Computed values

formula	symmetry	case	method	volume [Å^3/atom]	experiment
CaYCo₄O₇	#5	-	PBE+U	13	-
Mn₃AlB	#221	P = 10 GPa	MACE-MPA-0 (machine-learned potential)	11	-
Sr2MgMoO6	I4/m	-	GGA-PBE	13	Sr2MgMoO6 (P-1): volume = 12.27 Å³/atom (diffraction)
BaAg2Se2	P-3m1	-	AM05	26	-
wurtzite InN	P63mc	-	SevenNet-l3i5+D3(BJ) (machine-learned potential)	16	volume = 15.39 Å³/atom (diffraction)
InTaN₂O	#12	P = 12 GPa	GGA-PBEsol	11	-
Pb2GaNbO6	P4/mmm	-	GGA-PBEsol	13	-
InGa₃Al₂As₆	#156	biaxial ε∥ = -1%, (112̄0) plane	r2SCAN meta-GGA	23	-
B₁₃Ge₂	#166	-	r2SCAN meta-GGA	9	-
SnSiGeO₆	#1	biaxial ε∥ = -1.5%, (001) plane	PET-OMat-S (machine-learned potential)	15	-
TiW₄Ru₅	#123	-	r2SCAN meta-GGA	15	-
defect chalcopyrite CdIn₂Te₄	-	[001] axis strained uniaxially by +0.8%	GGA-PBE	37	unstrained CdIn2Te4 (I-4): volume = 34.10 Å³/atom (diffraction)
K₂V₄O₉	#12	-	PBE+U	14	-
Cs₄ZnCl₆	#229	P = 3 GPa	GGA-PBE	36	-
Sr₂TiNbO₆	#123	biaxial ε∥ = -0.8%, (110) plane	MACE-MPA-0 (machine-learned potential)	13	-
PbZnSeTe	#156	-	r2SCAN meta-GGA	34	-
CdZnSeTe	#25	-	PBE+D3(BJ)	29	-
rocksalt LaTe	#225	-	DFT-LDA	32	volume = 33.11 Å³/atom (diffraction)
CoPdNi₂Si₈	#8	biaxial ε∥ = -0.8%, (010) plane	GGA-PBEsol	13	-
TaNbCo₆	#123	-	SevenNet-0 (machine-learned potential)	12	-
rocksalt SnSe	#225	-	GGA-PBE	28	volume = 27.27 Å³/atom (diffraction)
BaPbSn2O6	Amm2	-3% biaxial strain in the (100) plane	GGA-PBEsol	13	-
Ag₂LiScCl₆	#225	P = 6 GPa	MACE-MPA-0 (machine-learned potential)	21	-
phosgenite-type Pb₂CO₃Br₂	-	-	GGA-PBEsol	19	volume = 19.67 Å³/atom (diffraction)
VNb₃N₄	#166	-	GGA-PBEsol	10	-
CrFeNi₂	#47	-	GGA-PBEsol	11	-
TiSiO₄	#3	-	SevenNet-l3i5 (machine-learned potential)	17	-
Ge3HfSn2O9	P4mm	-	rVV10	14	-
Hg₂SeTe	#160	-	Stillinger-Weber (force field)	31	-
enargite Cu₃AsS₄	-	biaxial ε∥ = +1.5%, (001) plane	GGA-PBEsol	18	unstrained Cu3AsS4 (Pmn21): volume = 18.37 Å³/atom (diffraction)
Ge₅S₄Se₆	#164	biaxial ε∥ = +1.2%, (0001) plane	vdW-DF-C09	21	-
Al₂NCl	#31	-	DFT-LDA	16	-